Calculated properties

According to PET-OMAD-S (machine-learned potential), tantalum pentoxide (space group Cmmm) (uniaxial strain ∥ [100]: +3%) (remark: without LO-TO splitting) has an ω_max(Γ) of 823 cm^-1. According to rigid-ion Morse (force field), rock-salt nickel oxide (under 10 GPa pressure) (remark: without LO-TO splitting) has an ω_max(Γ) of 409 cm^-1. Measurements on NiO (Fm-3m) find a highest zone-centre phonon of 399 cm⁻¹ (at room temperature, by infrared reflectivity, on a single crystal). According to SevenNet-0 (machine-learned potential), AuGa2 (space group Fm-3m) (remark: without LO-TO splitting) has an ω_max(Γ) of 114 cm^-1. According to rigid-ion Morse (force field), t-zirconia (-2.4% isotropic strain within the (001) plane) (remark: doubtful; without LO-TO splitting) has an ω_max(Γ) of 788 cm^-1. Experiment gives unstrained ZrO2 (tetragonal, P42/nmc) a highest zone-centre phonon of 648 cm⁻¹ (powder, Raman spectroscopy). According to rev-vdW-DF2, ScInN2 (space group R-3m) (remark: without LO-TO splitting) has an ω_max(Γ) of 575 cm^-1. At the DFT (PBEsol) level, silicon carbide (space group P3m1) (+1.12% [0001]/[1-100] shear strain) (remark: without LO-TO splitting) shows an ω_max(Γ) of 920 cm^-1. When unstrained SiC (3-layer polytype, F-43m) is measured, the highest zone-centre phonon is 795 cm⁻¹ (Raman). According to PET-MAD-S 1.6 (machine-learned potential), PbGe5C6 (space group P3m1) (remark: without LO-TO splitting) has an ω_max(Γ) of 758 cm^-1. At the MACE-MPA-0 (machine-learned potential) level, ZrTa2N3 (space group C2/m) (remark: without LO-TO splitting) shows an ω_max(Γ) of 548 cm^-1. According to SevenNet-l3i5 (machine-learned potential), Ba2Rh2N3F3 (space group Fmm2) (remark: without LO-TO splitting) has an ω_max(Γ) of 1137 cm^-1. According to r2SCAN meta-GGA, Pt2Cu3Al5 (space group P4/mmm) (remark: without LO-TO splitting) has an ω_max(Γ) of 368 cm^-1. At the RPBE level, WPt3 (space group I4/mmm) (-2.25% biaxial strain in the (001) plane) (remark: without LO-TO splitting) shows an ω_max(Γ) of 192 cm^-1. According to SevenNet-l3i5+D3(BJ) (machine-learned potential), CeCuSiH (space group P-3m1) (remark: without LO-TO splitting) has an ω_max(Γ) of 1290 cm^-1. According to DFT (PBEsol), elpasolite Cs2LiLuCl6 (remark: without LO-TO splitting) has an ω_max(Γ) of 286 cm^-1. At the AM05 level, In2AsSb (space group P3m1) (under 3 GPa pressure) (remark: without LO-TO splitting) shows an ω_max(Γ) of 216 cm^-1. At the DFT (PBEsol) level, hexagonal-diamond germanium (uniaxial strain ∥ [11-20]: -1.5%) (remark: without LO-TO splitting) shows an ω_max(Γ) of 291 cm^-1. As measured, unstrained Ge (4-layer polytype, P63/mmc) has a highest zone-centre phonon of 299 cm⁻¹ (powder, Raman). At the MACE-MPA-0 (machine-learned potential) level, Ga5AlAs3Sb3 (space group P3m1) (remark: without LO-TO splitting) shows an ω_max(Γ) of 298 cm^-1.